DFT results

AlIS (P2/c, monoclinic); r2SCAN; volume 35.9 Å³ per atom
Ca₄MnS₅ (R3̄m, rhombohedral); r2SCAN; formation energy -2.16 eV per atom
sodium manganese dioxide (NaMnO₂) (I4₁/amd, tetragonal); r2SCAN+U; largest atomic moment 3.34 μB; magnetisation 0.00 T; size of the spin polarisation at Fermi level 0.0 %; lead of parallel spins over the best other order -17 meV per magnetic atom; vs experiment: NaMnO2 (C2/m): ordered moment = 2.92 μB (for Mn, neutron powder diffraction)
AgO₆OsU (P2₁, monoclinic); r2SCAN+U; formation energy -1.88 eV per atom
CuMnO₄ (Cmcm, orthorhombic); r2SCAN; density 4.43 g/cm³; energy above competing phases 111 meV/atom; cohesive energy 4.24 eV/atom; states at Fermi level 0.15 per eV per atom
spinel zinc thioaluminate; r2SCANh; calculated least direct gap 3.53 eV; density 3.28 g/cm³; energy above competing phases -28 meV/atom; vs experiment: density = 3.28 g/cm³ (spinel, X-ray density)
BF₆Mn (P2₁, monoclinic); r2SCAN+U+rVV10; formation energy -2.86 eV per atom
Cl₅Cs₃Mg (I4/mcm, tetragonal); PBE; calculated least direct gap 4.46 eV
HgMnO3 (R-3c); r2SCAN+U; spin polarisation of a current along its best direction 0.0 %; largest altermagnetic splitting 0.00 eV; mean altermagnetic splitting 0.000 eV; lead of the best altermagnetic order over the best other -27.4 meV per magnetic atom
manganese(II) bromide (MnBr₂) (Ibam, orthorhombic); r2SCAN+U+rVV10; density 3.85 g/cm³; vs experiment: MnBr2 (P-3m1): density = 4.38 g/cm³ (given as specific gravity)
high-temperature tetragonal niobium oxyphosphate; PBE; volume 12.7 Å³ per atom; vs experiment: NbO(PO4) (P4/n): volume = 11.97 Å³/atom (diffraction)
BaCaO₅Ti₂ (P4/mmm, tetragonal); r2SCAN+U; density 5.07 g/cm³; states at Fermi level 0.182 per eV per atom
Al₃CeZn₆ (Cmcm, orthorhombic); r2SCAN (remark: the magnetic order is undecided); largest atomic moment 0.91 μB; magnetisation 0.00 T; size of the spin polarisation at Fermi level 0.0 %; lead of parallel spins over the best other order -1 meV per magnetic atom
F₄In₂Mg (I4/mmm, tetragonal); r2SCAN; electronic permittivity by r2SCAN 4.25
Ag3F8 (P-1), species: F2; r2SCAN; mean energy to give off all its F2 3.36 eV per molecule; mass that it can give off as F2 32.0 %
As₂Mg₂Sr (I4/mmm, tetragonal); r2SCAN; formation energy -1.02 eV per atom